| Compound | Space group | Case | Method | Remark | Result | experiment |
|---|---|---|---|---|---|---|
| tetragonal MnFe$_2$Rh | I4/mmm | - | DFT-LDA | - | net moment 0.35 μB per atom | - |
| trigonal CaScCu$_2$Pb$_2$ | P$\bar{3}$m1 | - | SevenNet-0 (machine-learned potential) | - | volume 22.8 Å³ per atom | - |
| trigonal Hg$_3$Zn$_5$S$_5$Se$_3$ | P3m1 | - | Stillinger-Weber (force field) | - | volume 22.7 Å³ per atom | - |
| orthorhombic ScIn$_2$AlN$_4$ | Amm2 | - | GGA-PBEsol | - | elastic Debye temperature 456.4 K | - |
| Rh2AgGe | P4/mmm | - | r²SCAN | - | density 10.99 g/cm³; mean distance to the nearest neighbour 2.667 Å; lattice constant a 4.402 Å; lattice constant c 3.013 Å; mean distance from the Ag site to its 8 nearest neighbours 2.667 Å | - |
| monoclinic RbTlS$_5$ | Cm | - | MACE-MPA-0 (machine-learned potential) | doubtful: it relaxed to a cell whose proportions differ from the given one's by over 8% | lowest optical phonon at the zone centre (negative if imaginary) 35.57 cm⁻¹ | - |
| trigonal RbInW$_2$O$_8$ | P$\bar{3}$m1 | - | r²SCAN | without LO-TO splitting | top optical phonon 1018 cm⁻¹ | - |
| rhombohedral CsSnSb | R3m | - | PBEsol on HSE06 bands with spin–orbit coupling | - | electron mobility at 300 K (mean over directions) 2084 cm²/(V s); electron mobility at 300 K (in the basal plane) 2519 cm²/(V s); electron mobility at 300 K (along c) 1214 cm²/(V s); hole mobility at 300 K (mean over directions) 463.1 cm²/(V s); hole mobility at 300 K (in the basal plane) 348.8 cm²/(V s); hole mobility at 300 K (along c) 691.7 cm²/(V s) | - |
| MnCu2SnTe3Se | Cm | on the lattice of MgCu2SnTe3Se | HSE | doubtful | calculated band gap 0.64 eV | - |
| ZnCuAg4 | C2/m | - | MS-B86bl | doubtful: it includes the strain energy of another functional's geometry | energy of formation 0.01 eV per atom | - |
| monoclinic Mg$_6$SSe$_2$Te$_3$ | Pm | - | PET-OMAD-S (machine-learned potential) | - | volume 28.8 Å³ per atom | - |
| trigonal SrRuTeO$_6$ | P312 | [0001] axis strained uniaxially by -1.6% | GGA-PBEsol | without LO-TO splitting | top optical phonon 663 cm⁻¹ | - |
| tetragonal NiRhAl$_2$ | P4/mmm | - | PET-OMat-S (machine-learned potential) | - | lowest optical phonon at the zone centre (negative if imaginary) 123.7 cm⁻¹ | - |
| hexagonal CoAl$_2$Si | P6$_3$/mmc | - | HSE | - | density of states within about 0.2 eV of the Fermi level 0.211 states/eV per atom | - |
| orthorhombic LiHSe (lithium hydrogen selenide) | Ama2 | - | DFT-LDA | - | static permittivity 5.5 | - |
| rhombohedral LuC$_3$O$_6$H$_3$ | R3m | - | GGA-PBEsol | - | static permittivity 7.7 | - |
| monoclinic TiSiO$_4$ (titanium orthosilicate) | P2/c | - | GGA-PBEsol | - | long-wavelength refractive index (mean over directions) 2.407 | - |
| trigonal Ca$_2$PH | P$\bar{3}$m1 | - | SCAN+rVV10 | doubtful | hole mass (harmonic mean over directions) 0.994 m_e | - |
| tetragonal Li$_2$O (lithium oxide) | P4$_2$/mnm | - | rigid-ion Morse (force field) | - | volume 10.0 Å³ per atom | Li2O (Fm-3m): volume 8.22 Å³/atom (diffraction) |
| orthorhombic GaAl$_2$P$_3$ | Cmc2$_1$ | - | r²SCAN | - | lowest optical phonon at the zone centre (negative if imaginary) 86.53 cm⁻¹; mean lattice thermal conductivity at 300 K 43.92 W/(m K); mean lattice thermal conductivity at 300 K with a single isotope of each element 44.81 W/(m K) | - |
| monoclinic CdHgZnTe$_3$ | Cm | - | r²SCAN | - | volume 32.9 Å³ per atom | - |
| tetragonal Ti$_2$Pt$_2$SnSi | P$\bar{4}$m2 | - | PET-OMAD-S (machine-learned potential) | - | volume 18.0 Å³ per atom | - |
| triclinic Cu$_2$ScInS$_3$Te | P1 | - | vdW-DF3-opt2 | - | volume 22.1 Å³ per atom | - |
| Cr3Si-type Nb$_3$Pt | - | - | PET-OMAD-S (machine-learned potential) | - | longitudinal speed of sound in a polycrystal 5.061 km/s; transverse speed of sound in a polycrystal 2.547 km/s; elastic Debye temperature 331.4 K | - |
| Ca2HgNSb | P4/mmm | - | r²SCAN | - | volume 21.8 Å³ per atom | - |
| Cd6S3SeTe2 | P3m1 | - | Stillinger-Weber (force field) | - | bulk modulus 51 GPa | - |
| monoclinic Li$_2$LaYSe$_4$ | P2/m | - | GGA-PBEsol | - | energy of formation -1.71 eV per atom | - |
| hexagonal HfNbCN | P$\bar{6}$m2 | - | revTPSS | doubtful: it includes the strain energy of another functional's geometry | energy of formation -1.18 eV per atom | - |
| triclinic Ti$_2$SSe$_3$ | P$\bar{1}$ | - | rVV10 | without LO-TO splitting | top optical phonon 331 cm⁻¹ | - |
| orthorhombic BeCd$_2$S$_2$Se | Imm2 | - | HSE | - | calculated band gap 2.29 eV | - |
| MgCdVO4 | Cm | - | r²SCAN | - | volume 12.3 Å³ per atom | - |
| GaSbO4 | C2/m | - | HSE | - | calculated smallest direct gap 3.449 eV | - |